DFT results

formula, space group, theory, log moment slope with log volume, hydrostatic bulk modulus [GPa], expt.
Mn1 Sb1 Zn1, "P2₁/m, #11", DFT-r2SCAN, 0.70, 55.0, -
F15 Fe5 K3, "Pbam, #55", r²SCAN+U, 0.05, 69.2, -
Fe1 Hf2 Pt1, "P4/mmm, #123", DFT-r2SCAN, 1.99, 169, -
Ga1 N1 Ti6, "R3̄, #148", DFT-r2SCAN, 4.28, 137, -
α″-Fe₈N, -, DFT-r2SCAN, 0.48, 195, -
Mg2Ru2Si, P4/mbm, DFT-r2SCAN, 3.79, 125, -
Ca1 Ir4 Sr1, "F4̄3m, #216", DFT-r2SCAN, 3.09, 169, -
F8 Pd2 Y1, "C2/m, #12", DFT-r2SCAN, 0.52, 32.1, -
Ag2 Ba4 In1, "R3̄m, #166", DFT-r2SCAN, 0.59, 18.8, -
La6 P4 Sn1, "Cmcm, #63", r²SCAN+rVV10, 0.84, 64.5, -
Cu3 O16 P4 V1, "Pm, #6", DFT-r2SCAN, -0.02, 58.3, -
Al4 Ce1 Ni1, "Cmcm, #63", DFT-r2SCAN, 1.79, 87.7, -
As2 Cr1 Mo1, "Pmc2₁, #26", DFT-r2SCAN, 1.87, 109, -
Ni1 O24 P6 Sb3, "R3, #146", r²SCAN+U, 0.02, 72.5, -
MnN, F-43m, DFT-r2SCAN, 1.02, 152, "MnN (I4/mmm): bulk modulus 173 GPa (powder, X-ray diffraction in a diamond anvil cell)"
Mn1 O8 P2 Ti1, "R3, #146", r²SCAN+U, 0.04, 120, -
TiNb2V, P4/mmm, DFT-r2SCAN, 3.06, 135, -
C1 Gd5 Si3, "P6₃/mcm, #193", DFT-r2SCAN, -0.05, 75.0, -
Fe2ZnAl, P4/mmm, DFT-r2SCAN, 0.70, 137, -
Ge1 Y1, "Cmcm, #63", DFT-r2SCAN, 2.37, 81.8, -
Mo2 O5, "I4̄, #82", r²SCAN+U, 1.37, 145, -
As1 Mn1 Pd1 Pt4, "P4/mmm, #123", DFT-r2SCAN, 0.24, 199, -
NbCo4Ru, F-43m, DFT-r2SCAN, 0.97, 232, -
Ag1 S4 V2, "C2/m, #12", DFT-r2SCAN, 0.40, 62.7, -